Simulation summary

Experimentally, unstrained Ti2N (I41/amd) has a volume of 12.58 Å³/atom (diffraction). Within OFR2, delta′-Ti2N [I41/amd] (+2.4% uniaxial strain along [001]) is found to have a mean atomic volume of 12.7 Å³ per atom. In the lab, SrBr2 (P4/n) shows a volume of 32.22 Å³/atom (diffraction). Within PBEsol, strontium bromide (SrBr2) [P63/mmc, hexagonal] is found to have a mean atomic volume of 28.7 Å³ per atom. Within SevenNet-0 (machine-learned potential), Al5CoPt4 [P4/mmm, tetragonal] is found to have a mean atomic volume of 14.1 Å³ per atom. Within MACE-MPA-0 (machine-learned potential), BaCaMnCoO5 [I4/mmm] (+1% uniaxial strain along [001]) is found to have a mean atomic volume of 13.2 Å³ per atom. Within r²SCAN, TiAl2N3 [Cmmm, orthorhombic] is found to have a mean atomic volume of 8.8 Å³ per atom. ordered Si0.75Ge0.25C [Amm2, orthorhombic] (at 6 GPa) was studied in r2SCAN0, where its mean atomic volume equals 10.7 Å³ per atom. InMoF6 [Fm-3m, cubic] was studied in r²SCAN, where its mean atomic volume equals 17.5 Å³ per atom. TiV5C4 [P4/m] was studied in SevenNet-l3i5 (machine-learned potential), where its mean atomic volume equals 9.7 Å³ per atom.